Simulation summary

Calculations on SnGe2SiO8 (space group No. 65) with GGA-PBEsol yield a calculated smallest direct gap of 1.759 eV.
When HfSe2 (P-3m1) is measured, the smallest direct gap is 2.02 eV (1T, reflectivity). Calculations on 1T-HfSe2 (space group P-3m1) with SCAN yield a calculated smallest direct gap of 1.613 eV.
Calculations on Cd2Sn3O8 (space group No. 12) (in the Zn2Sn3O8 lattice) with LDA yield a calculated smallest direct gap of 1.531 eV.
With HSE06@PBE, we obtain for Li4PbSe2I2 (space group P4/mmm) (+3.6% uniaxial strain along [100]) a calculated smallest direct gap of 1.324 eV.
With HSE06@PBE, we obtain for InGa2AlAs4 (space group No. 115) (-2.4% strain applied along the [100] axis) a calculated smallest direct gap of 1.093 eV.
Calculations on GeSiN2O (space group No. 8) with optB88-vdW yield a calculated smallest direct gap of 3.267 eV.
With revTPSS, we obtain for In4AlSbPAs5 (space group No. 8) a calculated smallest direct gap of 0.643 eV.
With optB88-vdW, we obtain for ScCu2InO4 (space group P-3m1) (-3% biaxial strain in the (0001) plane) a calculated smallest direct gap of 1.292 eV.